Computed values

Crystal, Symmetry, System, Method, Remark, Result, measured
ZnCu2GeS3Te, P1, at 4 GPa, DFT-HSE06, -, calculated band-gap energy 1.15 eV, -
ReMo4S9Te, Cm, (001) plane strained biaxially by -0.8%, HSE06+D3(BJ), -, calculated band-gap energy 0.00 eV, -
In2K3Br5, I4/mmm, "-3.6% (100) biaxial strain, out-of-plane dimension fixed", DFT-PBEsol, -, direction-averaged hole mass mh (harmonic mean) 0.330 mₑ; strain energy per atom 13.20 meV per atom; mean in-plane stress σ∥ (positive = tensile) -1.797 GPa, -
VSrO2H, P4/mmm, -, DFT-HSE06, -, largest local spin magnetic moment μ_spin 1.766 μ_B, ordered moment 1.56 μB (for V)
Cu7Ni3, C2/m, (010) plane strained biaxially by +1%, PET-OMat-S (machine-learned potential), -, V/N 11.5 Å3/atom, -
Sc2PBi, P63/mmc, -, TM, -, V/N 22.0 Å3/atom, -
MnCN2 (manganese carbodiimide), P63/mmc, -, PET-OMat-S (machine-learned potential), not the ground state, V/N 11.7 Å3/atom, -
α-nickel molybdate, -, (100) plane strained biaxially by +0.8%, v2-sregTM, -, magnetic moment per atom 0.33 Bohr magnetons per atom, -